Computed values

formula & symmetry & system & functional & computed band gap [eV] & observed \\
\hline
W2CoP3 & No. 166 & - & r2SCAN & 0.00 & - \\
Cs3BeH5 & No. 140 & - & HSE06 & 3.67 & - \\
TaH & No. 127 & spin polarization neglected & r2SCAN & 0.00 & - \\
SrPt3Be2 & No. 191 & - & PBEsol & 0.00 & - \\
CsAgAu2S2 & No. 12 & - & HSE06 & 2.32 & - \\
Si3P2S7 & No. 5 & - & HSE06 & 3.53 & - \\
PbCl2 & No. 129 & - & r2SCAN & 3.74 & PbCl2 (Pnma): band gap 4.86 eV (probably a direct gap, at an unstated temperature, from optical spectra, on microcrystals embedded in NaCl) \\
CsLaCdTe3 & Cmcm & - & HSE06 & 2.41 & - \\
BaTh4P5 & No. 166 & - & r2SCAN & 0.00 & - \\
CuPN2 & I-42d & - & HSE06 & 3.33 & - \\
Na3(SeO3)F & No. 160 & - & HSE06 & 5.55 & - \\
RbAsSe2 & Pbcm & - & r2SCAN+rVV10 & 1.52 & - \\